Calculated properties

formula  space group  system  functional  calculated bandgap [eV]  observed
CuPt-ordered GaAlAs2  R3m  +2.4% uniaxial strain along [0001]  TPSS  0.89  -
GeBiSbSe4  R3m  -  optB88-vdW  0.00  -
As2GaI2Ta  Pm, no. 6  at a pressure of 1 GPa  PBE+D3(BJ)  0.00  -
MoSe4W  P-6m2, no. 187  uniaxial ε_[0001] = -2.25%, ε_⊥ = 0  GW (G₀W₀@PBE)  1.03  Mo0.5W0.5Se2 (monolayer, P63/mmc): optical gap = 1.57 eV (monolayer, 300 K, photoluminescence)
Cu2LaO4Sc  C2/m, no. 12  -  DFT-PBE  2.39  -
lanthanum copper oxysulfide  P4/nmm, no. 129  -  DFT-HSE06  2.77  band gap = 3.1 eV (ZrCuSiAs type)
Ag6BiSbSe6  R3, no. 146  -  HSE06@PBE  1.40  -
AuZn  P6_3/mmc, no. 194  using the AuSn cell parameters  DFT-PBE  0.00  unstrained AuZn (CsCl type, Pm-3m): band gap = 0 eV (a metal, no gap)